Calculated properties

Formula  Space group  Case  Method  Remark  Result  experimental value
β-uranium(VI) oxide  -  -  r²SCAN+rVV10  it relaxed far from the starting structure  ΔEf -3.17 eV atom⁻¹  formation enthalpy -1225 kJ/mol (β, 298 K)
spinel ZnCr2S4  Fd-3m  -  SCAN  -  magnetic moment per atom 0.86 μB per atom  saturation moment per atom 0.8571 μB (single crystal, in a saturating field, 1.5 K, pulsed-field magnetisation)
wakefieldite (yttrium orthovanadate)  -  structure relaxed at the r²SCAN level  HSE06 with spin-orbit coupling  -  calculated band gap 4.49 eV  band gap 3.8 eV
LuCo3B2  P6/mmm  -  rVV10  -  ΔEf -0.48 eV atom⁻¹  -
L12 Rh3Th  -  -  DFT (PBEsol)  -  a-axis length 4.068 Å  a = 4.148 Å (L1_2)
vaesite (nickel disulfide)  -  -  r2SCAN meta-GGA  -  G (polycrystalline average) 70.4 GPa; E (polycrystalline average) 169 GPa; elastic stiffness constant C11 190 GPa; elastic stiffness constant C12 46.3 GPa; elastic stiffness constant C13 46.3 GPa; elastic stiffness constant C33 190 GPa  -
Bi7F11O5  C2  structure relaxed at the r²SCAN level  G0W0 and the Bethe-Salpeter equation, for the lowest exciton, which may be dark or indirect  -  calculated Eg (optical) 5.35 eV  band gap 4.05 eV (UV-vis diffuse reflectance)
Ti3GeC2  P63/mmc  -  r²SCAN-L  -  magnetic moment per atom 0.00 μB per atom  -
Ag2MoO4  Fd-3m  on the r2SCAN structure  HISS  -  calculated band gap 4.41 eV  optical gap 3.38 eV (the highest of five samples, the lowest being 3.30 eV, at an unstated temperature, by diffuse reflectance, on a powder)
rock-salt PbSe  Fm-3m  -  optB86b-vdW  -  incompressibility 52 GPa  bulk modulus 48.5 GPa
KSbSe2  P-1  -  HSE06, corrected for spin-orbit coupling  -  calculated smallest direct gap 1.91 eV  -
CoLi3MnNiO6  C2  -  r2SCAN meta-GGA  -  ΔEf -1.90 eV atom⁻¹  -
gray antimony (Sb)  -  -  revPBE+D3  -  G (polycrystalline average) 35.9 GPa; E (polycrystalline average) 87.2 GPa; aggregate Poisson's ratio 0.215; elastic stiffness constant C11 113 GPa; elastic stiffness constant C12 24.6 GPa; elastic stiffness constant C13 32.8 GPa  shear modulus 20 GPa (trigonal), Young's modulus 77.9 GPa (as-cast), Poisson's ratio 0.251, C11 101 GPa (trigonal, single crystal, 298 K), C12 30.9 GPa (single crystal, 298 K), C13 26.1 GPa (trigonal, single crystal, 293 K)
orthorhombic zinc monoantimonide  Pbca  -  SCAN  -  average volume per atom 23.9 Å³ per atom  volume 24.41 Å³/atom (diffraction)
braunite (Mn7O12Si)  -  -  PBE0  -  a-axis length 9.436 Å; cell length c 18.652 Å  a = 9.432, c = 18.703 Å (cell quoted from de Villiers)
magnesium silicide (Mg2Si)  Fm-3m  -  HSE06+D3  -  top Γ-point phonon frequency ν_max with the long-range dipole-dipole (LO-TO) correction 377 1/cm; LO phonon frequency at Γ 377 1/cm  zone-centre LO phonon 350 cm⁻¹ (300 K, free-carrier Drude term subtracted, dispersive Fourier reflection spectroscopy)
CeOs4P12  Im-3  -  DFT (PBE)  -  incompressibility 176 GPa  bulk modulus 150 GPa (filled skutterudite, LaFe4P12 type, x-ray diffraction)
alpha-lanthanum sesquisulfide  -  -  DFT-LDA  -  average volume per atom 23.6 Å³ per atom  volume 25.78 Å³/atom (diffraction)
euclase (AlBeHO5Si)  -  -  r²SCAN+D3  -  elastic stiffness constant C33 331 GPa; elastic stiffness constant C44 110 GPa; elastic stiffness constant C66 83.2 GPa  -
ruthenium titanium germanide Ru2TiGe  Fm-3m  -  r2SCAN meta-GGA  -  cohesive energy 6.04 eV atom⁻¹  -
zirconium dodecaboride (ZrB12)  Fm-3m  -  BLYP  -  incompressibility 221 GPa  bulk modulus 234 GPa (from elastic constants measured at low temperature)
Cs2TeI6  Fm-3m  -  revPBE+D3  -  average volume per atom 45.0 Å³ per atom  -
Al2SiO4(OH)2  Pnma  -  MS2  -  G (polycrystalline average) 110 GPa; E (polycrystalline average) 270 GPa; aggregate Poisson's ratio 0.223; elastic stiffness constant C11 350 GPa; elastic stiffness constant C12 85.3 GPa; elastic stiffness constant C13 121 GPa  -
hafnium germanide Hf3Ge2  P4/mbm  -  HSE06 hybrid DFT  -  average volume per atom 18.9 Å³ per atom  -